Simulation summary

When LaO4V [I41/a, tetragonal] is calculated with HSE06 hybrid DFT, the calculated widest gap near the Fermi level is 4.686 eV and the calculated gap between filled and empty levels is 4.686 eV. Experiment gives LaO4V (P21/c) an optical gap of 3.4 eV (roughly, from a Tauc plot that assumes an indirect gap, at room temperature, by diffuse reflectance, on a polycrystal).

When Ba3Se2Po [P-3m1] is calculated with HSE06+SOC, the calculated widest gap near the Fermi level is 1.534 eV and the calculated gap between filled and empty levels is 1.534 eV.

We ran r2SCAN meta-GGA on a Se-on-As substitution in AsAuHLa [P3m1, trigonal] (on 1 of 8 sublattice sites) and found that its calculated widest gap near the Fermi level is 0.455 eV and its calculated gap between filled and empty levels is 0.000 eV.

We ran TPSSh on Ga3In2P2Sb3 [Cm, monoclinic] and found that its calculated widest gap near the Fermi level is 0.615 eV and its calculated gap between filled and empty levels is 0.615 eV.

We ran HSE06 hybrid DFT on O3SiZn [Ibam, orthorhombic] and found that its calculated widest gap near the Fermi level is 5.383 eV and its calculated gap between filled and empty levels is 5.383 eV.

When Ru substituting for Sn in CaSnO3 [R-3] (1 in 8) is calculated with HSE06 hybrid DFT (remark: doubtful), the calculated widest gap near the Fermi level is 2.332 eV. When undoped CaSnO3 (R-3) is measured, the band gap is 4.4 eV (powder, optical absorption).

We ran DD-RSH-CAM on a Se-on-I substitution (site 1 of 2) in BiI6NaTl2 [R3, rhombohedral] (on 1 of 18 sublattice sites) and found that its calculated widest gap near the Fermi level is 1.927 eV, its calculated gap between filled and empty levels is 1.515 eV, its net spin moment of the cell is 1 μB and its largest spin moment on one atom is 0.386 μB.

We ran HSE06 hybrid DFT on a neutral O vacancy (site 1 of 4) in ScAgV2O7 [C2] (33-atom cell) and found that its calculated widest gap near the Fermi level is 3.041 eV and its calculated gap between filled and empty levels is 3.041 eV.